DFT results

compound; space group; system; functional; work function [eV]; experiment
(010) Co1 Ge1 Ni1 Si1 surface; Pmc2₁; 11.5 Å thick layer; DFT-PBE; 4.44; -
1T-titanium ditelluride; -; isolated sheet, 3-layer-thick film; DFT (LDA); 5.04; TiTe2 (1T-CdI2 type, P-3m1): work function = 5.5 eV ((001) face, very-low-energy electron diffraction)
(001) Co2 Ni1 Si6 surface; Immm; 11.2 Å thick layer; WC; 4.89; -
(110) C1b NiMnSb surface; -; 10.4 Å thick layer; DFT-PBE; 4.46; -
(112̄0) rhombohedral bismuth surface; R3̄m; 13.7 Å thick layer; optB88-vdW; 4.31; Bi (rhombohedral, R-3m): work function = 4.34 eV
(001) Pt1 Sn4 surface; Ccce; 12.8 Å thick layer; DFT-r2SCAN; 4.37; Pt1 Sn4 (orthorhombic Pt1 Sn4, Ccce): work function = 4.7 eV (film, (010) face, photoemission secondary electron cut-off)
(001) B27 iron monoboride surface; -; 8.0 Å thick layer; BLYP; 4.20; FeB (Pnma): work function = 3.6 eV
(110) Al1 Si1 Y1 surface; Cmcm; 11.1 Å thick layer; WC; 3.75; -